Calculated properties

According to r2SCAN, CuIn2SnO6 [P-6m2] (-1% biaxial strain parallel to (0001)) has a lattice constant a of 3.502 Å, a lattice constant c of 11.71 Å, a density of 6.782 g/cm³, a mean distance to the nearest neighbour of 2.014 Å, a shortest distance from O to its first shell of neighbours of 1.936 Å and a longest distance from O to its first shell of neighbours of 2.022 Å.
According to PBE, ordered Sc0.5Ga0.5N [P3m1] (using the InGaN2 cell parameters) has a calculated band gap of 1.88 eV.
At the PBE level, TiSiTe2 [Pmm2] shows a calculated band gap of 0.00 eV.
According to LDA, rock-salt hafnium nitride has a density of states within about 0.2 eV of the Fermi level of 0.294 states/eV per atom and a mean Fermi velocity of 11.20 10⁵ m/s.
At the PET-OMat-S (machine-learned potential) level, ordered Hf0.5Zr0.5Se2 [R-3m] shows a volume of 22.3 Å³ per atom.
According to LDA (VWN), FeCoNi [P3m1] has a net moment of 1.61 μB per atom. When Fe0.333Co0.333Ni0.333 (alloy, Fm-3m) is measured, the saturation moment per atom is 1.702 μB (5 K, SQUID magnetometry).
At the MACE-MPA-0 (machine-learned potential) level, PdCoGe2 [Pmm2] shows a shear modulus (Hill average) of 31.52 GPa, a Young's modulus (Hill average) of 87.16 GPa and a Poisson's ratio (Hill average) of 0.383.
According to rev-vdW-DF2, Sr3Ru2O7 [I4/mmm] (remark: doubtful: it includes the strain energy of another functional's geometry) has an energy of formation of -2.20 eV per atom.
According to PBE, GeSiO4 [C2] (+1.5% biaxial strain in the (001) plane) has a calculated band gap of 4.26 eV.
According to PBEsol, Al2SnO5 [Cmcm] has a mean electron mass of 0.38 electron masses.
According to PBEsol, ZrS [P4/nmm] (-1% biaxial strain in the (100) plane) has a volume of 17.1 Å³ per atom. Experiment gives unstrained ZrS (P4/nmm) a volume of 19.88 Å³/atom (diffraction).
At the PBE+D3(BJ) level, HfSSe [R3m] shows a lowest optical phonon at the zone centre (negative if imaginary) of 95.76 cm⁻¹.
According to PBEsol, CuInTe2 (copper indium telluride) [R3m] (-1.6% biaxial strain parallel to (0001)) has a lattice constant a of 4.277 Å, a lattice constant c of 21.74 Å, a density of 6.271 g/cm³, a mean distance to the nearest neighbour of 2.597 Å, a shortest distance from Te to its first shell of neighbours of 2.520 Å and a longest distance from Te to its first shell of neighbours of 2.836 Å. When unstrained CuInTe2 (I-42d) is measured, the density is 6.02 g/cm³ (298 K).
According to HSE03, SrBaHfSnO6 [P4/mmm] has a calculated smallest direct gap of 3.519 eV.
At the PBEsol level, baddeleyite-type hafnia shows a density of 10.33 g/cm³, a mean distance to the nearest neighbour of 2.062 Å, a lattice constant a of 5.075 Å, a lattice constant b of 5.154 Å, a lattice constant c of 5.249 Å and a β of the conventional cell of 99.57 °. When it is measured, the density is 10.3 g/cm³ (monoclinic, powder) and a = 5.116, b = 5.172, c = 5.295 Å (on the paper's own axes).
At the PET-OMat-S+D3(BJ) (machine-learned potential) level, RbCaBr2I [Pmma] (+2.4% uniaxial strain along [001]) shows an energy relative to the unstrained cell of 1.601 meV/atom and a uniaxial stress, positive in tension of 0.549 GPa.
At the SevenNet-l3i5+D3(BJ) (machine-learned potential) level, Cu2ScGaO4 [P-3m1] (remark: without LO-TO splitting) shows a top optical phonon of 749 cm⁻¹.
At the LDA level, MnCoPtNi [Pmmm] (+1.5% biaxial strain parallel to (001)) shows a net moment of 1.04 μB per atom.
At the LDA level, MnFePd6 [P4/mmm] shows a density of states within about 0.2 eV of the Fermi level of 0.765 states/eV per atom, a spin polarisation near the Fermi level of -5.14 % and a largest spin moment on one atom of 3.752 μB.
According to SCAN, ThNiSn [F-43m] has a mean electron mass of 0.31 electron masses.
According to MACE-MPA-0 (machine-learned potential), Ta2O5 (tantala) [Cmmm] has an energy relative to the I4/mmm structure of -124.2 meV/atom.
At the r2SCAN level, Sn2GeC [P-4m2] shows a volume of 21.9 Å³ per atom.
At the PET-OMat-S (machine-learned potential) level, VCoSi [F-43m] (+1% biaxial strain parallel to (001)) shows a volume of 13.4 Å³ per atom. In experiments on unstrained VCoSi (Pnma), the volume is 12.23 Å³/atom (293 K, diffraction).
At the MACE-MPA-0 (machine-learned potential) level, Cs2TiCl3Br3 [R3m] (at a pressure of 3 GPa) shows a volume of 29.4 Å³ per atom.
According to LDA+U, 2H-silver gallium oxide [P63/mmc] has a volume of 11.5 Å³ per atom. When AgGaO2 (Pna21) is measured, the volume is 13.59 Å³/atom (293 K, diffraction).
At the PBE level, Ni2PCl [P-4m2] (-0.8% biaxial strain in the (110) plane) shows a strain normal to the (110) plane of 1.372 %.
According to PET-MAD-S 1.6+D3(BJ) (machine-learned potential), TlGa3AlN5 [R3m] has a lowest optical phonon at the zone centre (negative if imaginary) of 51.29 cm⁻¹.
According to PBE+D3(BJ), Pt2ZrS5Se [P3m1] has a density of states within about 0.2 eV of the Fermi level of 0.135 states/eV per atom.
According to PBEsol, HfW3Se8 [P1] has a density of 9.729 g/cm³, a mean distance to the nearest neighbour of 2.526 Å, a lattice constant a of 5.875 Å, a lattice constant b of 5.953 Å, a lattice constant c of 6.674 Å and a mean distance from the W site to its 7 nearest neighbours of 2.622 Å.
According to PBE, In3PAs2 [C2] (C2 ordering, 56% unlike pairs) has an energy of formation of -0.24 eV per atom.
At the PBE level, HfTiO4 [Pmn21] (at 6 GPa) shows a calculated band gap of 2.17 eV. In the lab, HfTiO4 (orthorhombic, Pbcn) shows an optical gap of 3.42 eV (film, annealed, indirect allowed transition, XPS Hf:Ti 0.38:0.62, optical absorption).
According to PBE, Mg4Co3Ni5 [P63/mmc] has a largest spin moment on one atom of 1.430 μB.